DFT results

Formula & Symmetry & Case & Theory & Result & measured \\
\hline
TiSe (titanium(II) selenide) & Pnma & +1.6% uniaxial deformation along [001], cell otherwise fixed & TM & density of states N(E) averaged over approximately EF ± 0.2 eV 0.569 states/eV per atom & - \\
Ca2CuO3 (dicalcium cuprate) & Immm & pressurized to 20 GPa & WC & average volume per atom 10.8 Å^3/atom & Ca2CuO3 (Immm) at ambient pressure: volume = 12.56 Å³/atom (diffraction) \\